Calculated properties

Task: estimate the HSE06@PBE result for trigonal Sn2GeSeTe2(11-20) [P3m1, #156] (slab thickness = 4.3 Å).
Answer: ionization potential (IP) 4.9 eV

Q: What does DFT (r2SCAN) give for monoclinic VWSi4 [C2/m, #12]?
A: The min. internuclear distance is 2.547 angstrom.

Q: What does GW (G0W0 from PBE) give for Al2InB3N6 [P31m]?
A: The calculated bandgap is 4.4 eV.

Q: What does PET-OMAD-S (machine-learned potential) give for orthorhombic ordered In0.75Al0.25P [Amm2, #38]?
A: The volume per atom is 24 A^3/atom.

Task: estimate the rev-vdW-DF2 result for an isolated sheet of trigonal SiH [P-3m1, #164] (2-layer slab).
Answer: calculated min. direct gap 2.235 eV

In the lab, Na2CrO4 (Cmcm) shows a volume of 13.84 Å³/atom (diffraction).
Q: What does DFT (PBEsol) give for orthorhombic sodium chromate [Cmcm, #63]?
A: The volume per atom is 14 A^3/atom.

In the lab, VSe2 (P-3m1) shows a work function of 5 eV (film, 1 layer, 300 K, synchrotron photoemission).
Task: estimate the DFT (LDA) result for a sheet of VSe2 [P-3m1] (1 layer) (remark: not the ground state).
Answer: work function Φ 5.3 eV

Q: What does MACE-MPA-0 (machine-learned potential) give for a neutral Ta vacancy (site 2 of 2) in monoclinic LaYTa2O8 [C2, #5] (24-atom supercell, referenced to the pure elements)?
A: The E_f is 12.6 eV.

Task: estimate the DFT (PBE) result for a film, in (111) orientation, of Au3Cu (~9 Å thick) (remark: doubtful).
Answer: density of states within about 0.2 eV of the Fermi energy 0.222 states/eV per atom

Q: What does DFT (PBE) give for hexagonal rubidium manganese bromide(10-10) [P63/mmc, #194] (slab thickness = 19.8 Å)?
A: The net magnetic moment μ is 1.0 μB per atom.

Task: estimate the WC result for a Bi substitutional on W in hexagonal Ta3WN4 [P-6m2, #187] (substitution level 1/4).
Answer: density of states within about 0.4 eV of the Fermi energy 0.136 states/eV per atom

Q: What does DFT (LDA) give for monoclinic GaAlS3(001) [C2/m, #12] (slab thickness = 6.9 Å)?
A: The ionization potential (IP) is 6.7 eV.

Q: What does PET-OMat-S (machine-learned potential) give for the (010) surface of HfWN2O2 [Pc] (15.1 Å film)?
A: The surface formation energy is 0.8 J m-2.

Task: estimate the PET-OMAD-S (machine-learned potential) result for trigonal PbSnSSe [P3m1, #156].
Answer: Hill shear modulus 19.54 GPa, isotropic Young's modulus in the Voigt–Reuss–Hill (VRH) scheme 48.25 GPa, elastic stiffness coefficient c11 49.83 GPa, elastic stiffness coefficient c12 21.35 GPa, elastic stiffness coefficient c13 20.24 GPa and elastic stiffness coefficient c33 49.18 GPa

Task: estimate the GFN1-xTB (tight binding) result for a Sb substitutional on Ge (site 1 of 7) in monoclinic ordered Sn0.25Ge1.75C [Cm, #8] (substitution level 1/21).
Answer: density of states within about 0.4 eV of the Fermi energy 0.064 states/eV per atom

Task: estimate the DFT (r2SCAN) result for an isolated sheet of rhombohedral chromium silicon telluride [R-3, #148] (2-layer slab).
Answer: mh* (harmonic average over directions) 0.261 m_e and maximum atom-resolved spin moment 3.301 μB